Computed values

* TlHo3(AsO4)4 (No. 59): G0W0 from r²SCAN (remark: 4f levels left out) computed electronic energy gap Eg in the G0W0 approximation 4.92 eV
* LuYO3 (No. 194): G0W0 from r²SCAN computed electronic energy gap Eg in the G0W0 approximation 5.33 eV
* NaAlTe2 (No. 43), against: water: G0W0 from r²SCAN computed electronic energy gap Eg in the G0W0 approximation 3.68 eV
* Ge8Se7S (No. 2): G0W0 from r²SCAN computed electronic energy gap Eg in the G0W0 approximation 1.63 eV
* Cs2LiAlAs2 (No. 64): G0W0 from r²SCAN computed electronic energy gap Eg in the G0W0 approximation 2.40 eV
* PbSn9O20 (No. 10): G0W0 from r²SCAN computed electronic energy gap Eg in the G0W0 approximation 2.86 eV
* La3O3(OH)Se (No. 166): G0W0 from r²SCAN computed electronic energy gap Eg in the G0W0 approximation 4.31 eV
* GaAl3N4 (No. 8): G0W0 from r²SCAN computed electronic energy gap Eg in the G0W0 approximation 5.54 eV [lab value: Al0.75Ga0.25N (alloy, wurtzite, P63mc): band gap 5.25 eV (film, 300 K, deep-UV photoluminescence)]
* InGa5O8F2 (No. 12): G0W0 from r²SCAN computed electronic energy gap Eg in the G0W0 approximation 4.43 eV
* Ba3AlO3NHF (Cmce): G0W0 from r²SCAN computed electronic energy gap Eg in the G0W0 approximation 5.70 eV
* TiSnO2F4 (No. 2): G0W0 from r²SCAN computed electronic energy gap Eg in the G0W0 approximation 6.28 eV